[vdW-DF-cx] HfLaNaO4 (space group P4/nmm, #129): calculated electronic band gap = 3.31 eV
[HSE] RbK3I4 (space group Cmmm, #65): calculated lowest direct band-gap energy E_dir = 4.995 eV
[HSE] GaLaOS2 (space group Pca2_1, #29): calculated electronic band gap = 3.59 eV [lab value: GaLaOS2 (Pbcm): band gap = 3.0 eV (diffuse reflectance)]
[HISS] Sn4PdPt (space group P4/mmm, #123): K0 = 97 GPa
[r²SCAN] L12 SnPd3, +2.4% biaxial strain in the (001) plane: elastic strain energy = 10.92 meV/atom, average of the two in-plane principal stresses (tension taken as positive) = 4.356 GPa
[HSE] MnHf2N (space group Cmcm, #63): mean density of states in a window of roughly ±0.2 eV centred on EF = 0.323 states/eV per atom, spin polarization ratio near the Fermi energy = -21.84 %, maximum site-projected spin moment = 4.226 Bohr magnetons
[r²SCAN] Al3GaPAs3 (space group Cm, #8), -1% biaxial strain in the (010) plane: lattice constant a = 13.06 angstrom, cell length b = 4.002 angstrom, unit-cell edge length c = 6.819 angstrom, crystal density = 3.848 g/cc, nearest-neighbor distance averaged over all atoms = 2.400 angstrom, distance from phosphorus to the closest atom in its first coordination shell = 2.363 angstrom
[PET-OMat-S (machine-learned potential)] HfCo2Si2 (space group I4/mmm, #139), +1% biaxial strain in the (110) plane: V/N = 13.5 Å^3/atom
[r²SCAN] AlSc2N3 (space group P-3m1, #164): calculated electronic band gap = 0.77 eV
[OFR2] Cu2BaAs2 (space group P4/nmm, #129): V/N = 19.4 Å^3/atom
[r²SCAN] GaSr2PO6 (space group Fm-3m, #225): conduction-band effective mass = 0.26 m₀
[GGA-PBEsol] Ag2CuAsS4 (space group I-42m): calculated electronic band gap = 0.00 eV
[GGA-PBEsol] B2PSb (space group R3m): ΔHf = 0.13 eV per atom
[PBEsol+SOC] RuVGe (space group P-6m2, #187), on the lattice of NbRuGe: mean density of states in a window of roughly ±0.2 eV centred on EF = 0.810 states/eV per atom, ⟨vF⟩ = 3.629 10⁵ m/s
[PET-OMat-S (machine-learned potential)] SnSrSe2 (space group R-3m, #166): minimum optical phonon frequency ω_min at the Γ point (imaginary modes negative) = 46.14 1/cm
[PET-OMAD-S (machine-learned potential)] AlY3Mg2 (space group P-3m1, #164): minimum optical phonon frequency ω_min at the Γ point (imaginary modes negative) = 90.90 1/cm
[rMS-RPBEl] MnAl2Si (space group P63/mmc): V/N = 13.8 Å^3/atom
[HSE] AlInLa (space group P6_3/mmc, #194) (remark: doubtful: it relaxed to a cell whose proportions differ from the given one's by over 8%): ΔHf = -0.59 eV per atom
[r²SCAN] YTiC (space group P4/nmm): V/N = 17.7 Å^3/atom
[HSE] Ti2GeSSe5 (space group P3m1, #156): calculated electronic band gap = 0.00 eV
[r²SCAN] ZnPt3CaSr (space group R3m, #160), +1.5% uniaxial strain along [1-100]: lattice constant a = 5.682 angstrom, unit-cell edge length c = 12.51 angstrom, crystal density = 11.20 g/cc, nearest-neighbor distance averaged over all atoms = 2.783 angstrom, distance from strontium to the closest atom in its first coordination shell = 3.091 angstrom, d_max from Sr to its first coordination shell = 3.442 angstrom
[PET-OMAD-S (machine-learned potential)] W3TaB4 (space group Pmm2, #25): V/N = 10.5 Å^3/atom
[GGA-PBEsol] AlB2N3 (space group Cmc2_1, #36), +2% biaxial strain in the (001) plane: minimum optical phonon frequency ω_min at the Γ point (imaginary modes negative) = 206.8 1/cm, mean κ_lat (T = 300 K) = 85.52 W m⁻¹ K⁻¹, mean phonon thermal conductivity κph at 300 K, excluding phonon-isotope scattering = 88.64 W m⁻¹ K⁻¹
[r2SCAN+D3(BJ)] epsilon-Bi2O3, -3% biaxial strain in the (100) plane: ε∞ (isotropic average) = 5.200, long-wavelength refractive index n∞ averaged over polarisation directions = 2.280 [lab value: unstrained Bi2O3 (P21/c): refractive index = 2.45 (at 589 nm)]